DFT results

1. Ti5Mg (space group P-6m2), at 10 GPa: PET-OMAD-S (machine-learned potential) (remark: without LO-TO splitting) ω_max(Γ) 333 cm⁻¹
2. KAuC2 (space group P42/mmc), +2.4% biaxial strain in the (001) plane: r²SCAN (remark: without LO-TO splitting) ω_max(Γ) 1966 cm⁻¹ [observed: unstrained KAuC2 (P4/mmm): highest zone-centre phonon 1997 cm⁻¹ (powder, Raman)]
3. AuNb7 (space group P4/mmm): GGA-PBEsol (remark: without LO-TO splitting) ω_max(Γ) 245 cm⁻¹
4. manganese aluminum boride MAB phase, +1% biaxial strain in the (001) plane: MACE-MPA-0 (machine-learned potential) (remark: without LO-TO splitting) ω_max(Γ) 774 cm⁻¹
5. YVOSe2 (space group C2/m): MACE-MPA-0 (machine-learned potential) (remark: without LO-TO splitting) ω_max(Γ) 423 cm⁻¹
6. Sc2CdSeTe3 (space group P1): PET-OMat-S (machine-learned potential) (remark: without LO-TO splitting) ω_max(Γ) 262 cm⁻¹
7. 2H-vanadium disulfide: rVV10 (remark: without LO-TO splitting) ω_max(Γ) 404 cm⁻¹ [observed: VS2 (P-3m1): highest zone-centre phonon 390 cm⁻¹ (powder, 5 K, far-infrared absorption in a CsI pellet)]
8. CuNiTe (space group F-43m), -2% biaxial strain in the (001) plane: HSE (remark: doubtful: the k-mesh, or the interpolation on it, may be too coarse; without LO-TO splitting) ω_max(Γ) 228 cm⁻¹
9. BiSI (bismuth sulfoiodide) (space group C2/m): rVV10 (remark: without LO-TO splitting) ω_max(Γ) 262 cm⁻¹ [observed: BiSI (orthorhombic paraelectric, Pnma): highest zone-centre phonon 285 cm⁻¹ (film, Raman)]
10. AgTiZr2 (space group P42/mmc): PET-MAD-S 1.6 (machine-learned potential) (remark: without LO-TO splitting) ω_max(Γ) 244 cm⁻¹
11. Sc2S3 (scandium(III) sulfide) (space group R-3c), +0.8% biaxial strain in the (11-20) plane: GGA-PBEsol (remark: without LO-TO splitting) ω_max(Γ) 340 cm⁻¹
12. AgMgCsS2 (space group Cmme), +1.5% biaxial strain in the (010) plane: HISS+SOC (remark: without LO-TO splitting) ω_max(Γ) 383 cm⁻¹
13. Nb2Hf2N3 (space group I4/mmm): MACE-MPA-0 (machine-learned potential) (remark: without LO-TO splitting) ω_max(Γ) 513 cm⁻¹
14. Ru6WNbSi4 (space group I4/mmm), at 2 GPa: PET-OMat-S (machine-learned potential) (remark: without LO-TO splitting) ω_max(Γ) 403 cm⁻¹
15. MoCoN2 (space group P63mc): PET-OMat-S (machine-learned potential) (remark: without LO-TO splitting) ω_max(Γ) 751 cm⁻¹
16. SnSi2Ge2 (space group Cm): r²SCAN (remark: without LO-TO splitting) ω_max(Γ) 401 cm⁻¹